| Crystal | Symmetry | Case | Functional | Remark | Formation energy [eV per atom] | experiment |
|---|---|---|---|---|---|---|
| monoclinic ordered Na0.5Li0.5NbBr6 | Pc | - | DFT-LDA | doubtful: it includes the strain energy of another functional's geometry | -1.49 | - |
| monoclinic BiSbTe3 | P2/m | free-standing 2D crystal, 1 monolayer | PBE+D3(BJ) | - | -0.09 | - |
| cubic ordered BaZr0.5Ti0.5O3 | Fm-3m | - | r2SCAN meta-GGA | - | -3.48 | - |
| monoclinic TaWSe4 | C2/m | free-standing 2D crystal, 1 monolayer | WC | doubtful: it includes the strain energy of another functional's geometry | -0.62 | - |
| monoclinic ordered W0.5Mo0.5Si2 | C2/m | - | RPBE | doubtful: it includes the strain energy of another functional's geometry | -0.36 | - |
| tetragonal BaCu2As2 | I4/mmm | - | DFT (PBEsol) | - | -0.52 | - |
| rhombohedral GeSb2Te4 | R3m | - | PET-OMat-S (machine-learned potential) | doubtful: it includes the strain energy of another functional's geometry | -0.10 | GeSb2Te4 (layered tetradymite-like, R-3m): formation enthalpy -79.14 kJ/mol, or -0.1172 eV/atom (298 K, silver-saturated, extrapolated from 455-505 K, EMF of galvanic cells) |
| orthorhombic NbMoS4 | Pmn21 | - | DFT-LDA | doubtful: it includes the strain energy of another functional's geometry | -0.89 | - |
| orthorhombic TiPtSi2 | Pmn21 | - | PET-OMAD-S (machine-learned potential) | - | -0.67 | - |
| tetragonal ordered Ge0.5Si0.5S2 | I-4 | - | MACE-MPA-0 (machine-learned potential) | - | -0.48 | - |
| gamma-Ge3N4 | - | - | r2SCAN meta-GGA | - | -0.09 | Ge3N4 (phase not stated): formation enthalpy -15.7 kcal/mol (298 K) |
| orthorhombic Ta4CN3 | Fmm2 | - | PET-MAD-S 1.6 (machine-learned potential) | - | -1.17 | - |
| hexagonal Zr6GaTe2 | P-62m | - | SCAN | doubtful: it includes the strain energy of another functional's geometry | -0.71 | - |
| NaCl-type LiBr | - | - | SCAN | - | -1.84 | formation enthalpy -1.815 eV/atom (298 K) |
| cubic CuAg3I4 | P-43m | - | DFT (PBEsol) | - | -0.33 | - |
| Ti2MoWSi8 | C222 | - | DFT (PBEsol) | - | -0.57 | - |
| rhombohedral Pd3PtSe8 | R-3 | - | DFT (PBEsol) | - | -0.29 | - |
| In2Si2O7 | C2/m | - | DFT-LDA | - | -2.62 | - |
| SrTi2B2O7 | R32 | - | DFT (PBE) | doubtful: it includes the strain energy of another functional's geometry | -2.63 | - |
| monoclinic ordered Sn0.1Si0.4Ge0.5 | Cm | - | DFT (PBE) | - | 0.05 | - |
| rhombohedral GeBiSbSe4 | R3m | free-standing 2D crystal, 1 monolayer | DFT-LDA | doubtful: it includes the strain energy of another functional's geometry | -0.25 | - |
| orthorhombic ordered Hf0.5Ti0.5GeSi | F222 | - | DFT (PBEsol) | - | -0.55 | - |
| rhombohedral GeSb2Se2Te2 | R3m | - | LDA+SOC | doubtful: it includes the strain energy of another functional's geometry | -0.16 | - |
| orthorhombic AgBiSCl2 | Cmcm | - | DFT (PBEsol) | - | -0.66 | - |
| Au2SiPSb | Amm2 | - | DFT (PBEsol) | - | 0.20 | - |
| cubic WIr2 | Fd-3m | - | r2SCAN meta-GGA | - | 0.34 | - |
| Mn3Co3S2O4 | C2/m | - | r2SCAN meta-GGA | doubtful: it includes the strain energy of another functional's geometry | -0.81 | - |
| monoclinic ordered Sb2Se0.5S2.5 | Cm | - | r²SCAN+D4 | doubtful: it includes the strain energy of another functional's geometry | -0.29 | - |
| costibite CoSbS | Pmn21 | - | DFT (PBE) | - | -0.34 | - |
| rutile GeO2 | P42/mnm | - | SevenNet-0 (machine-learned potential) | - | -1.66 | formation enthalpy -580.1 kJ/mol (298.15 K) |
| matlockite (PbFCl) | P4/nmm | - | PET-MAD-S 1.6 (machine-learned potential) | - | -2.06 | formation enthalpy -534.7 kJ/mol (298 K) |
| triclinic ordered TiBr1.5Cl2.5 | P1 | - | PET-MAD-S 1.6+D3(BJ) (machine-learned potential) | - | -1.76 | - |